Computed values

With DFT (PBEsol), we obtain for tetragonal Pb2SnTiO6 (space group P4/mmm, No. 123) a unit-cell edge length a of 4.010 Å, a c-axis lattice parameter of 7.967 Å, a theoretical density of 8.774 g/cm^3 and an average distance from each atom to its closest neighbor of 2.131 Å. With rVV10, we obtain for trigonal W2MoS6 (space group P3m1, No. 156) (ε_biax = -1.5% in the (0001) plane) a lowest zone-center optical phonon frequency (negative if imaginary) of 20.41 cm-1. With DFT-LDA, we obtain for β-GeBr4 (ε_biax = +4.5% in the (001) plane) a cell volume per atom of 32.5 Å3/atom. Experiment gives unstrained GeBr4 (P21/c) a volume of 34.68 Å³/atom (93 K, diffraction). Calculations on trigonal GeC5 (space group P3m1, No. 156) (ε_biax = +1.2% in the (0001) plane) with DFT (PBEsol) (remark: without LO-TO splitting) yield a highest Γ-point phonon frequency of 1232 cm-1. Calculations on hexagonal TiSe (space group P63/mmc, No. 194) (ε_biax = +1.2% in the (0001) plane) with DFT (PBEsol) yield a strain perpendicular to the (0001) plane of -0.878 %. Calculations on Mn3Pt3SbP2 (space group P-6) with DFT (PBE) yield a cell volume per atom of 16.0 Å3/atom. Calculations on InGaP2 (space group P3m1) (+4.5% biaxial strain in the (0001) plane) with DFT (PBE) yield a strain energy Es of 39.04 meV atom⁻¹ and an average in-plane stress (σxx + σyy)/2 (tensile > 0) of 5.501 GPa. With PBE+U, we obtain for orthorhombic TlTiV2F10 (space group Fdd2, No. 43) a unit-cell edge length a of 13.62 Å, a b-axis lattice constant of 16.54 Å and a c-axis lattice parameter of 7.734 Å. With r2SCAN meta-GGA, we obtain for PdCrO2 delafossite (remark: not the ground state) a theoretical E_gap of 0.00 eV. As measured, PdCrO2 (R-3m) has a band gap of 0 eV (delafossite, paramagnetic, metallic, no gap). Calculations on trigonal CuAlNF (space group P3m1, No. 156) with BLYP yield a lowest zone-center optical phonon frequency (negative if imaginary) of -64.86 cm-1. With DFT (PBE), we obtain for tetragonal CuAu (space group P4/mmm, No. 123) (with the lattice vectors of CuIn) a D(E) averaged from about 0.2 eV below to about 0.2 eV above EF of 0.343 states/eV per atom. Calculations on monoclinic ordered Ge0.5SiSn0.5C (space group Cm, No. 8) (under uniaxial strain of -3% in the [001] direction) with DFT (PBEsol) yield a longest Si bond length in the first coordination shell of 2.004 Å and an average transverse strain of 1.145 %. Calculations on orthorhombic NbMnIrNi (space group Pmm2, No. 25) (under uniaxial strain of -0.5% in the [100] direction) with DFT (PBEsol) yield a D(E) averaged from about 0.4 eV below to about 0.4 eV above EF of 0.955 states/eV per atom, a highest spin magnetic moment among all atomic sites of 2.620 μB, a strain energy Es of 0.358 meV atom⁻¹ and a σ (uniaxial, tension positive) of -1.359 GPa. With PET-OMAD-S+D3(BJ) (machine-learned potential), we obtain for monoclinic ordered Hf0.5Zr0.25Ti0.25O2 (space group Pm, No. 6) (uniaxial [001] strain of -3.6%, laterally clamped) a strain energy Es of 10.69 meV atom⁻¹ and a σ (uniaxial, tension positive) of -8.866 GPa. With r2SCAN meta-GGA, we obtain for monoclinic ordered Ge0.3125Si0.6875 (space group Pm, No. 6) (ε_biax = +2% in the (010) plane) a cell volume per atom of 21.5 Å3/atom. With DFT-LDA, we obtain for cinnabar (HgS) a hole conductivity effective mass (directional harmonic mean) of 1.013 mₑ. With r2SCAN meta-GGA, we obtain for InAlN2 (space group R3m) (remark: without LO-TO splitting) a highest Γ-point phonon frequency of 736 cm-1. With DFT (PBEsol), we obtain for tetragonal InGa2AsSb2 (space group I-4m2, No. 119) (under uniaxial strain of +0.5% in the [100] direction) a theoretical E_gap of 0.00 eV. Calculations on a two-dimensional (2D) nanosheet of ordered In0.5Ga0.5S0.5Se0.5 (both in-plane lattice constants changed by +0.5%) with DFT (PBE) (remark: doubtful) yield an ionization potential of 6.10 eV. With DFT (PBE), we obtain for orthorhombic NbSi (space group Cmmm, No. 65) a lowest zone-center optical phonon frequency (negative if imaginary) of -74.75 cm-1. With r2SCAN meta-GGA, we obtain for β-Li3AsO4 (remark: doubtful: it includes the strain energy of another functional's geometry) an enthalpy of formation of -2.13 eV atom⁻¹. In experiments on Li3AsO4 (Pmn21), the formation enthalpy is -1623.4 kJ/mol (orthorhombic, 298 K). With PET-OMat-S (machine-learned potential), we obtain for rhombohedral Ta3WMo3 (space group R3m, No. 160) a compression modulus of 234 GPa. Calculations on orthorhombic ordered SrZr0.5Hf0.5O3 (space group Amm2, No. 38) with r2SCAN meta-GGA yield a theoretical E_gap of 4.02 eV. Calculations on orthorhombic Mg7S6Se (space group Imm2, No. 44) with DFT-LDA yield a CBM effective mass of 0.22 mₑ.